Compound  Space group  Method  Estimated Eem (Ce³⁺, 5d→4f) [eV]
SrY2F8  C2/m  an estimate of Ce³⁺'s light (PBEsol ΔSCF and a learned potential's force constants, scaled to measurement)  3.81
monoclinic K3GdBr3Cl3  No. 4  an estimate of Ce³⁺'s light (r2SCAN+U ΔSCF and a learned potential's force constants, scaled to measurement)  3.44
orthorhombic BaCaZnS3  No. 62  an estimate of Ce³⁺'s light (PBEsol ΔSCF and a learned potential's force constants, scaled to measurement)  2.68
strontianite (SrCO3)  Pnma  an estimate of Ce³⁺'s light (r2SCAN+U ΔSCF and a learned potential's force constants, scaled to measurement)  3.42